Simulation summary

* cubic BaZrO3 [Pm-3m]: DFT (PBEsol) Debye temperature from elastic constants 534.7 K; vs observed: Debye temperature = 544 K (from elastic constants, ultrasonic pulse echo)
* FeCo$_3$ [Pm-3m, #221]: DFT (PBEsol) Debye temperature from elastic constants 495.8 K
* NaPb [P4/mmm, #123]: r2SCAN meta-GGA Debye temperature from elastic constants 163.9 K
* Ga$_2$CS [R3m, #160]: DFT (PBE) Debye temperature from elastic constants 424.8 K
* InGa3P4 [P3m1]: DFT (PBE) Debye temperature from elastic constants 378.3 K
* ordered Na$_{0.25}$Rb$_{0.75}$H [Pmmm, #47]: DFT-LDA Debye temperature from elastic constants 213.6 K
* AgSi$_4$ [Fmmm, #69]: PET-MAD-S 1.6 (machine-learned potential) Debye temperature from elastic constants 323.4 K
* L10 PtZn [P4/mmm]: RPBE Debye temperature from elastic constants 277.4 K
* NbAlC$_2$ [P4/mmm, #123]: DFT (PBEsol) Debye temperature from elastic constants 797.1 K
* ThCoAl4 [Cmcm]: DFT (PBEsol) Debye temperature from elastic constants 413.6 K
* Y$_2$Ge$_2$O$_7$ [C2/m, #12]: DFT (PBEsol) Debye temperature from elastic constants 439.0 K
* ordered Ge$_{0.25}$Si$_{0.75}$ [P-4m2, #115]: DFT (PBE) Debye temperature from elastic constants 515.9 K
* GaAl4As5 [Cm]: PET-MAD-S 1.6+D3(BJ) (machine-learned potential) Debye temperature from elastic constants 367.7 K
* ordered AlP$_{0.25}$As$_{0.5}$Sb$_{0.25}$ [Cm, #8]: PET-MAD-S 1.6+D3(BJ) (machine-learned potential) Debye temperature from elastic constants 372.0 K
* Cd2SSe [R-3m]: DFT (PBEsol) Debye temperature from elastic constants 271.8 K
* ordered In$_{0.5}$Ga$_{0.5}$P$_{0.5}$Sb$_{0.5}$ [Pmm2, #25]: PET-MAD-S 1.6 (machine-learned potential) Debye temperature from elastic constants 265.1 K
* NaAs [P2$_1$2$_1$2$_1$, #19]: DFT (PBEsol) Debye temperature from elastic constants 195.7 K
* Lu$_2$AsBi [R-3m, #166]: PBE+D3 Debye temperature from elastic constants 230.1 K
* ordered Mg$_{0.5}$Zn$_{0.5}$Sn$_2$O$_5$ [Amm2, #38]: DFT (PBE) Debye temperature from elastic constants 438.5 K
* RuP$_2$ [Pnnm, #58], at the lattice parameters of RuAs$_2$: r2SCAN+rVV10 Debye temperature from elastic constants 578.7 K
* Ga2Al2SnO8 [C2/m]: DFT (PBEsol) Debye temperature from elastic constants 573.2 K
* ordered Ga$_{0.75}$In$_{0.25}$As$_{0.75}$Sb$_{0.25}$ [Cm, #8]: PET-OMat-S+D3(BJ) (machine-learned potential) Debye temperature from elastic constants 272.2 K
* ordered Sn$_{1.5}$Ge$_{1.5}$Pb$_2$ [Imm2, #44]: DFT (PBE) Debye temperature from elastic constants 157.2 K
* MoTiSi$_2$ [P-6m2, #187]: DFT (PBE) Debye temperature from elastic constants 508.5 K